Computed values

Within HSE06 hybrid DFT, HgTe (P63/mmc, no. 194) (under an applied pressure of 4 GPa) is found to have a calculated band-gap energy of 0.00 eV. Experiment gives HgTe (phase not stated) at ambient pressure a band gap of 0.0 eV (zero-gap material). Within DFT (PBEsol), Zr6B3N2 (C2/m, no. 12) (lattice parameters set to Zr6C3N2 values) is found to have a calculated band-gap energy of 0.00 eV. Within DFT (PBEsol), GeO2 (Pa-3) is found to have a calculated band-gap energy of 1.14 eV. In the lab, GeO2 (rutile, P42/mnm) shows a band gap of 4.6 eV (single crystal, spectroscopic ellipsometry). ZnAc2O4 (I4/mmm, no. 139) was studied in r2SCAN+SOC, where its calculated band-gap energy equals 1.30 eV.